Simulation summary

With PBEsol, we obtain for SrTaNiAs2 [I-4m2] a density of electronic states g(E) within roughly 0.2 eV on either side of the Fermi level of 0.858 states/eV per atom.
With SevenNet-l3i5 (machine-learned potential), we obtain for Hf6ZrTiO2 [P4/mmm] a bulk modulus B0 of 120 GPa.
With mBEEF, we obtain for Zr2NiGa3 [R-3m] a density of electronic states g(E) within roughly 0.2 eV on either side of the Fermi level of 0.844 states/eV per atom.
Calculations on CdAl2O4 [P-42m] with PBEsol yield a softest optical mode frequency at q = 0 (negative if unstable) of 112.5 cm⁻¹, a ⟨ε∞⟩ of 3.307, a mean long-wavelength refractive index of 1.819 and a signed birefringence (nε − nω) of 0.042.
Calculations on PbH2S2 [P-3m1] with vdW-DF yield a Hill shear modulus of 6.65 GPa, a Hill-averaged Young's modulus of 17.66 GPa, a single-crystal elastic constant C11 of 33.29 GPa, a single-crystal elastic constant C12 of 22.02 GPa and a single-crystal elastic constant C13 of 10.58 GPa.
With PBEsol, we obtain for LiTaSe3 [R3c] (remark: doubtful) a ⟨ε∞⟩ of 21.99 and a mean long-wavelength refractive index of 4.689.
Calculations on brannerite-type ZnV2O6 [C2/m] (-1.5% biaxial strain in the (010) plane) with r²SCAN yield a volume of 10.8 A^3/atom. In experiments on unstrained ZnV2O6 (C2), the volume is 11.07 Å³/atom (diffraction).
Calculations on LaMnPtGe2 [I-4m2] with r²SCAN yield a volume of 19.5 A^3/atom.
Calculations on K4Ge4As2SbP [Cm] with PET-OMat-S (machine-learned potential) yield an E_f of -0.28 eV atom⁻¹.
Calculations on hexagonal La2O2S (+1.5% biaxial strain in the (0001) plane) with r²SCAN yield an out-of-plane strain normal to (0001) of -1.282 %.
Calculations on BaPbBi2 [Cmcm] (on the lattice of BaSnBi2) with HSE06 (remark: doubtful) yield a density of electronic states g(E) within roughly 0.2 eV on either side of the Fermi level of 0.330 states/eV per atom.
Calculations on Cu2AuSn [P4/mmm] with PBEsol yield a softest optical mode frequency at q = 0 (negative if unstable) of 68.98 cm⁻¹.
Calculations on ScV2 [P6/mmm] (+1% biaxial strain in the (0001) plane) with GW (G0W0 from PBEsol) yield a density of electronic states g(E) within roughly 0.2 eV on either side of the Fermi level of 0.952 states/eV per atom and an average band velocity magnitude at EF of 2.580 10⁵ m/s.
Calculations on Ga3Al3P4N2 [P3m1] with r²SCAN yield a volume of 16.9 A^3/atom.
Calculations on C10H12N2 [P2_1/c] (at 2 GPa) with non-SCC DFTB+LJ (tight binding) yield a calculated band gap Eg of 5.67 eV.
With PET-OMat-S (machine-learned potential), we obtain for V12Sn2SiGe [Fm-3] an E_f of -0.22 eV atom⁻¹.
With Stillinger-Weber (force field), we obtain for Cd2HgZnS4 [Cm] a bulk modulus B0 of 66 GPa.
With HSE12s, we obtain for Pt6InSb [P4/mmm] (on the lattice of Ni6InSb) a density of electronic states g(E) within roughly 0.2 eV on either side of the Fermi level of 0.212 states/eV per atom.
Calculations on AuTaBr6 [R-3] with RS-DDH yield a calculated smallest valence-to-conduction band gap at the same k-point of 1.747 eV.
With PBEsol, we obtain for Ag2HgSiSeTe3 [P1] an E_f of -0.04 eV atom⁻¹.
Calculations on GeBi2Sb2Te7 [P-3m1] with LDA yield a volume of 31.0 A^3/atom.
With PET-MAD-S 1.6 (machine-learned potential), we obtain for Y2TaNbSi2 [P-4m2] a volume of 20.6 A^3/atom.
With r²SCAN, we obtain for HgAlSbS [R3m] a mass density of 5.682 g cm⁻³, an average nearest-neighbor distance of 2.464 angstrom, an a-axis lattice constant of 4.317 angstrom and an average of the 4 shortest interatomic distances from the Hg site of 2.708 angstrom.
With OFR2, we obtain for Fe7Co [Fm-3m] a density of electronic states g(E) within roughly 0.2 eV on either side of the Fermi level of 1.118 states/eV per atom, a DOS spin polarization near EF of -75.05 % and a largest local magnetic moment (spin contribution) of 2.658 μ_B.
Calculations on Al3W3Mo2 [Cmm2] with MACE-MPA-0 (machine-learned potential) yield a softest optical mode frequency at q = 0 (negative if unstable) of -82.58 cm⁻¹.
Calculations on CaTlO3 [Pm-3m] with r²SCAN yield a bulk modulus B0 of 122 GPa.
With PBEsol, we obtain for Sc3FeGa3Ge2 [P-62m] an E_f of -0.69 eV atom⁻¹.
Calculations on CS2 [Cmce] (at 1 GPa) with r2SCAN+D3(BJ) (remark: without LO-TO splitting) yield an ω_max(Γ) of 1576 cm⁻¹. In the lab, CS2 (Cmce) at ambient pressure shows a highest zone-centre phonon of 1530 cm⁻¹ (ATR infrared).
Calculations on Al6Sn5 [R-3c] with MACE-MPA-0 (machine-learned potential) yield a Hill shear modulus of 10.57 GPa, a Hill-averaged Young's modulus of 29.56 GPa, a single-crystal elastic constant C11 of 62.77 GPa, a single-crystal elastic constant C12 of 36.59 GPa, a single-crystal elastic constant C13 of 40.66 GPa and a single-crystal elastic constant C33 of 78.48 GPa.
With PBEsol, we obtain for MgHg2ZnTe4 [P-4m2] (-1% uniaxial strain along [001]) a volume of 32.4 A^3/atom.
With SevenNet-l3i5 (machine-learned potential), we obtain for Zn2In3MnS8 [R-3m] a volume of 21.3 A^3/atom.
Calculations on Ta2Nb2VN5 [P-6m2] (+1.5% biaxial strain in the (0001) plane) with r²SCAN yield a calculated band gap Eg of 0.00 eV.